DFT results

When siderite (ferrous carbonate) (non-spin-polarized) is calculated with DFT (PBEsol), the volume is 8 Å³ per atom. Measurements on FeCO3 (R-3c) find a volume of 9.75 Å³/atom (diffraction).
We ran DFT (PBE) on fluorite-type BaBr2 (Fm-3m) and found that its Poisson's ratio (Hill average) is 0.334, its longitudinal speed of sound in a polycrystal is 2.949 km/s, its transverse speed of sound in a polycrystal is 1.474 km/s and its elastic Debye temperature is 145.0 K.
We ran DFT (PBEsol) on AgCrSSe (No. 160) (at p = 6 GPa) and found that its computed band gap is 0.4 eV.
When Ga2BAsSb2 (No. 156) is calculated with PET-MAD-S 1.6 (machine-learned potential), the elastic constant C44 is 37.59 GPa.
When Li2MnF6 (P-31c) (spins ferromagnetic) is calculated with PBE+U, the magnetic moment is 0.3 μB per atom.
When Pb2SnTiO6 (No. 123) is calculated with DFT (PBE), the hole mass (harmonic mean over directions) is 0.480 m_e.
We ran DFT (LDA) on InAlN2 (Cm) (-3% uniaxial strain along [100]) and found that its longest distance from In to its first shell of neighbours is 2.149 Å and its mean transverse strain is 0.871 %.
When EuSrVO4 (No. 107) (+2% [100] uniaxial strain) is calculated with DFT (PBEsol) (remark: doubtful), the density of states within about 0.2 eV of the Fermi level is 0.798 states/eV per atom and the spin polarisation near the Fermi level is 91.95 %.